DFT results

Task: estimate the HISS result for CaV2O6 (space group C2/c).
Answer: calculated direct gap Eg,dir 5.615 eV

Q: What does r2SCAN+rVV10 give for the In2 Ni4 Sr1 (1 0 1) surface (space group No. 140) (5.5-Å-thick slab)?
A: The calculated bandgap energy is 0.00 eV.

Task: estimate the DFT-PBEsol result for a neutral Rh vacancy in Fe2RhNi9 (space group P4/mmm) (48-atom cell).
Answer: electronic DOS in a window of about ±0.4 eV centered on the Fermi energy 1.057 states/eV per atom, spin polarization ratio near the Fermi energy -50.59 %, total spin moment per cell 48.47 μB and highest spin moment of any atom 2.907 μB

Task: estimate the HSEsol result for the C2 Tc1 U1 (0 0 1) surface (space group No. 62) (11.0-Å-thick slab).
Answer: work function 4.89 eV

Task: estimate the HSE06+D3 result for a 2D form of Mo2 Se3 Te1 (space group No. 12) (2L).
Answer: calculated bandgap energy 1.54 eV
As measured, Mo2 Se3 Te1 (alloy, P63/mmc) has an optical gap of 1.42 eV (1 layer, photoluminescence peak).

Task: estimate the HISS result for C2 K1 Rb1 (space group No. 62).
Answer: calculated direct gap Eg,dir 5.676 eV and harmonic average of the effective mass of holes over crystal directions 2.353 m₀

Task: estimate the r2SCAN+rVV10 result for the (010) surface of Pb5STe4 (space group C2/m) (6.7 Å film).
Answer: VBM depth below vacuum 4.48 eV

Q: What does r2SCAN+D3(BJ) give for bismuth on the selenium site (Bi_Se) (site 2 of 6) in Hf1 Se6 Te2 Zr3 (space group No. 156) (sublattice concentration 1/18)?
A: The electronic DOS in a window of about ±0.4 eV centered on the Fermi energy is 0.238 states/eV per atom.

Task: estimate the DFT (LDA) result for the (11-20) surface of In5NP4 (space group R3m) (8.1 Å film).
Answer: calculated direct gap Eg,dir 0.837 eV

Task: estimate the BEEF-vdW result for neutral antisite titanium on the zinc sublattice (Ti_Zn) in Ni1 Pt1 Ti1 Zn1 (space group No. 119) (32-atom supercell, elemental reference states) (remark: doubtful: it includes the strain energy of another functional's geometry).
Answer: formation energy E_f 0.40 eV

Task: estimate the DFT-r2SCAN result for molybdenum on the vanadium site (Mo_V) in F3 In1 V1 (space group No. 221) (sublattice concentration 1/6) (remark: doubtful: the k-mesh, or the interpolation on it, may be too coarse).
Answer: average distance from the dopant site to its 6 nearest neighbors 2.105 Å

Task: estimate the SevenNet-l3i5 (machine-learned potential) result for Ca2 Ir1 Pt1 Sn4 (space group No. 38).
Answer: Voigt–Reuss–Hill shear modulus 14.18 GPa, Young's modulus (Voigt–Reuss–Hill average) 39.73 GPa, ω_max(Γ) of the simulation cell 146.4 1/cm, VRH Poisson's ratio 0.401, polycrystalline longitudinal sound velocity 3.199 km s⁻¹ and polycrystalline shear wave velocity 1.299 km s⁻¹

Q: What does HSEsol give for the Mg5 O6 Zn1 (1 1 0) surface (space group No. 115) (11.9-Å-thick slab) (remark: doubtful: it includes the strain energy of another functional's geometry)?
A: The γ_surf is 1.08 J m-2.

Q: What does DFT-r2SCAN give for the Pt4 V1 (1 1 0) surface (space group No. 87) (8.7-Å-thick slab)?
A: The electronic DOS in a window of about ±0.2 eV centered on the Fermi energy is 1.085 states/eV per atom.

Task: estimate the HSE06+D3 result for Mo1 S3 Se1 W1 (space group No. 10).
Answer: calculated bandgap energy 1.45 eV

Q: What does DFT-r2SCAN give for Zr substituting for V in Sc2VRh5B2 (space group P4/mbm) (1 in 4) (remark: doubtful)?
A: The total spin moment per cell is 4.69 μB.

Task: estimate the DFT-r2SCAN result for Fe4 Ta4 Ti3 V1 (space group No. 10) (remark: doubtful).
Answer: calculated density 10.66 g/cm³, mean distance to the closest neighbouring atom 2.611 Å, unit cell dimension a 5.151 Å, length of lattice vector b 4.957 Å, unit-cell parameter c 6.966 Å and β (conventional cell) 90.18 °

Q: What does PBEsol+DMFT give for hafnium on the titanium site (Hf_Ti) in Ga1 S8 Ti2 V2 (space group No. 44) (sublattice concentration 1/4)?
A: The largest long-lived d-shell local moment in the paramagnetic state is 1.119 μB and the maximum instantaneous local moment of a d shell is 2.050 μB.

Task: estimate the SevenNet-0 (machine-learned potential) result for H1 O1 Se1 Y1 (space group No. 11).
Answer: V/N 16.9 Å3/atom

Task: estimate the DFT-r2SCAN result for Ge-I.
Answer: calculated widest DOS gap near the Fermi level EF 0.354 eV and calculated energy gap between occupied and unoccupied states 0.354 eV

Task: estimate the PBEsol+D3 result for a neutral N vacancy in InAl2BN4 (space group P-42m) (32-atom cell, from the pure elements) (remark: doubtful: it includes the strain energy of another functional's geometry).
Answer: formation energy E_f 3.23 eV

Q: What does DFT-PBEsol give for a neutral interstitial oxygen atom (O_i) in Ca2 Pt3 Rh1 (space group No. 166) (24-atom supercell, elemental reference states)?
A: The formation energy E_f is -0.66 eV.

Q: What does WC give for zinc on the aluminum site (Zn_Al) (site 4 of 4) in Al2 In1 P3 (space group No. 156) (sublattice concentration 1/16) (remark: doubtful: it includes the strain energy of another functional's geometry)?
A: The substitution energy is 1.27 eV.

Q: What does HISS give for the Br1 Cs2 I3 Sn1 (1 0 0) surface (space group No. 71) (11.5-Å-thick slab)?
A: The calculated direct gap Eg,dir is 1.996 eV.